Computed values

1. LiIn5S8 in F-43m: DFT-HSE06 net magnetization 0.00 μB/atom
2. Zr$_{2}$RuGa$_{3}$ in P6$_{3}$/mmc, no. 194: DFT-r2SCAN shear modulus G 88 GPa, Young's modulus 221 GPa
3. Zr$_{2}$PtSi$_{2}$ in Immm, no. 71: r2SCAN+rVV10 theoretical density 8.57 g/cm3, ΔE vs. competing phases 36 meV/atom, crystal binding energy relative to isolated atoms 6.65 eV/atom, total density of states (TDOS) at E$_{F}$ 0.48 per eV per atom
4. lithium strontium germanate in I$\bar{4}$2m, no. 121: DFT-HSE06 computed E$_{g}$ 6.04 eV
5. (1$\bar{1}$1) Sn$_{4}$TeS$_{3}$ surface in P$\bar{1}$, no. 2: r2SCAN+rVV10 surface formation energy 0.33 J m⁻²
6. chalcopyrite silver aluminum ditelluride, temperature: 300: DFT-r2SCAN c-axis phonon thermal conductivity κ$_{ph}$ at T = 300 K (Boltzmann transport equation, r²SCAN meta-GGA) 1.58 W m⁻¹ K⁻¹
7. Mg2HgSe3 in Cmc21: DFT-r2SCAN formation enthalpy -1.06 eV/atom
8. BaAuGa in P2$_{1}$3, no. 198: DFT-r2SCAN formation enthalpy -0.74 eV/atom
9. AgFe2Mo3O12 in P-1: r2SCAN+U maximum on-site magnetic moment 4.01 μ_B, magnetisation μ$_{0M}$ 0.00 T, min(E$_{non}$-FM) − E$_{FM}$ -3 meV per magnetic atom [observed: ordered moment = 4.62 μB (triclinic, alpha-NaFe2(MoO4)3 type, for Fe, 5 K, neutron powder diffraction)]
10. monoclinic strontium chromate(VI): GLLB-SC computed GLLB-SC direct–fundamental gap difference 0.02 eV
11. Ca$_{4}$MnTe$_{5}$ in I$\bar{4}$, no. 82: r2SCAN+rVV10 shear modulus G 4 GPa, Young's modulus 12 GPa
12. MgGa$_{2}$SnN$_{4}$ in Pmn2$_{1}$, no. 31: DFT-r2SCAN static ε$_{r}$ 10.0
13. ErRb₅O₄ in Pmmn: an optimally tuned hybrid (PBE-based) (remark: 4f levels left out) computed E$_{g}$^dir − E$_{g}$ (optimally tuned hybrid) 0.01 eV, tuned short-range Fock exchange fraction α 25.1 %, Wannier function spread (tuning orbital) 1.48 Å²
14. Ba2ZnN2 in I4/mmm: DFT-r2SCAN maximum directional lattice thermal conductivity at 300 K from the Boltzmann transport equation with r2SCAN 3.27 W m⁻¹ K⁻¹
15. Zr2SiAs3 in P-4m2: DFT-r2SCAN formation enthalpy -0.90 eV/atom
16. Lu2CI2 in R-3m: r2SCAN+D4 net magnetization 0.00 μB/atom